SnO2 (P42/nmc, #137) (at the lattice parameters of ZrO2) was studied in PBE (remark: doubtful), where its mean electronic relative permittivity equals 5.952 and its long-wavelength refractive index (mean over directions) equals 2.440. Experimentally, unstrained SnO2 (rutile, P42/mnm) has an electronic permittivity of 4 (directional average) and a refractive index of 2.006. Within r2SCAN+D4, wurtzite InP (P63mc) (remark: doubtful) is found to have a mean electronic relative permittivity of 9.274. In experiments on InP (F-43m), the electronic permittivity is 9.61. Within PBEsol, h-ScN (P63/mmc, #194) (remark: doubtful) is found to have a mean electronic relative permittivity of 8.561 and a long-wavelength refractive index (mean over directions) of 2.926. Measurements on ScN (Fm-3m) find an electronic permittivity of 8.3 (film, spectroscopic ellipsometry) and a refractive index of 2.46. ZnKF3 fluoroperovskite (-2.4% axial strain in the [001] direction) was studied in AM05, where its mean electronic relative permittivity equals 2.365, its long-wavelength refractive index (mean over directions) equals 1.538 and its birefringence (extraordinary less ordinary index) equals -0.002. Experimentally, unstrained ZnKF3 (Pm-3m) has a refractive index of 1.53 (at 589 nm). Experimentally, unstrained ZnKF3 (cubic perovskite, Pm-3m) has an electronic permittivity of 2.34. KInTe2 (I4/mcm) was studied in PBEsol (remark: doubtful), where its mean electronic relative permittivity equals 8.188 and its long-wavelength refractive index (mean over directions) equals 2.861. Within PBEsol, β-AgI (P63mc, #186) (remark: doubtful) is found to have a mean electronic relative permittivity of 5.457 and a long-wavelength refractive index (mean over directions) of 2.336. When it is measured, the electronic permittivity is 4.2 (β (wurtzite)) and the refractive index is 2.21 (iodargyrite, at 589 nm). ordered Mg0.5Cd0.25Zn0.25O (P3m1, #156) was studied in LDA (remark: doubtful), where its mean electronic relative permittivity equals 4.229. Within LDA, ordered Hf0.5Zr0.5S2 (P-4m2, #115) (remark: doubtful) is found to have a mean electronic relative permittivity of 14.71. Within PBEsol, Al2GaP2Sb (Imm2, #44) (remark: doubtful) is found to have a mean electronic relative permittivity of 11.12. Within PBE, cubic SnBaO3 (remark: doubtful) is found to have a mean electronic relative permittivity of 5.808. Experimentally, SnBaO3 (Pm-3m) has an electronic permittivity of 3.39 (cubic perovskite, single crystal). diamond (C) (applied [110]–[001] shear of +5.4%) was studied in PBE+D4, where its mean electronic relative permittivity equals 5.881 and its long-wavelength refractive index (mean over directions) equals 2.425. Experimentally, unstrained C (diamond, Fd-3m) has an electronic permittivity of 5.5 (300 K) and a refractive index of 2.417 (average index). Within PBEsol, CdBaAsF (P4/nmm, #129) (+2% axial strain in the [001] direction) (remark: doubtful) is found to have a mean electronic relative permittivity of 8.560 and a long-wavelength refractive index (mean over directions) of 2.926. Within PBE, ordered Cd0.5Zn0.5S (P3m1, #156) (+3% isotropic strain within the (0001) plane) (remark: doubtful) is found to have a mean electronic relative permittivity of 6.136 and a long-wavelength refractive index (mean over directions) of 2.477. Within PBE, rhombohedral TiBaO3 (R3m, #160) is found to have a mean electronic relative permittivity of 5.513, a long-wavelength refractive index (mean over directions) of 2.348 and a birefringence (extraordinary less ordinary index) of -0.146. When TiBaO3 (P4mm) is measured, the electronic permittivity is 5.8 (square of refractive index). When TiBaO3 (phase not stated) is measured, the refractive index is 2.4 (single crystal, at 589 nm, described as isotropic) and the size of the birefringence is 0.056 (single crystal, at 546 nm, flux-grown, ferroelectric phase). Al3AsSb2 (I-4m2, #119) was studied in PBEsol (remark: doubtful), where its mean electronic relative permittivity equals 11.63 and its long-wavelength refractive index (mean over directions) equals 3.410. BeO (F-43m) was studied in PBEsol, where its mean electronic relative permittivity equals 3.134, its long-wavelength refractive index (mean over directions) equals 1.770 and its birefringence (extraordinary less ordinary index) equals 0.000. Experimentally, BeO (P63mc) has an electronic permittivity of 2.95 (square of refractive index). Experimentally, BeO (bromellite, P63mc) has a size of the birefringence of 0.015 (at 589 nm). Experimentally, BeO (hexagonal, P63mc) has a refractive index of 1.72 (at 589 nm). Within PBE+D4, Li2NaH3 (P-3m1, #164) (+2% strain along [11-20], no Poisson relaxation) is found to have a mean electronic relative permittivity of 3.700. ordered Mg0.25Zn0.75O (Pmm2, #25) was studied in PBE (remark: doubtful), where its mean electronic relative permittivity equals 4.430 and its long-wavelength refractive index (mean over directions) equals 2.105. wurtzite CdS (P63mc, #186) (+1.6% isotropic strain within the (0001) plane) was studied in PBE (remark: doubtful), where its mean electronic relative permittivity equals 6.161 and its long-wavelength refractive index (mean over directions) equals 2.482. In experiments on unstrained CdS (wurtzite, P63mc), the electronic permittivity is 5.31 and the refractive index is 2.529. Within PBE+D3(BJ), ordered MoS0.5Se1.5 (P3m1, #156) (-0.75% isotropic strain within the (0001) plane) (remark: doubtful) is found to have a mean electronic relative permittivity of 14.05 and a long-wavelength refractive index (mean over directions) of 3.748. Within PBEsol, ordered Hf0.5Zr0.5O2 (P-4m2, #115) (+2.4% isotropic strain within the (001) plane) is found to have a mean electronic relative permittivity of 5.404. rock-salt KBr (Fm-3m) was studied in PBEsol, where its mean electronic relative permittivity equals 2.614, its long-wavelength refractive index (mean over directions) equals 1.617 and its birefringence (extraordinary less ordinary index) equals 0.000. In experiments on it, the electronic permittivity is 2.36 (square of refractive index) and the refractive index is 1.56 (at 632 nm). Within PBEsol, InAlN2 (P3m1) (at 5 GPa) (remark: doubtful) is found to have a mean electronic relative permittivity of 6.220 and a long-wavelength refractive index (mean over directions) of 2.494. TiSiO4 (Cmmm) (on the lattice of SiGeO4) was studied in PBE (remark: doubtful), where its mean electronic relative permittivity equals 5.618 and its long-wavelength refractive index (mean over directions) equals 2.370.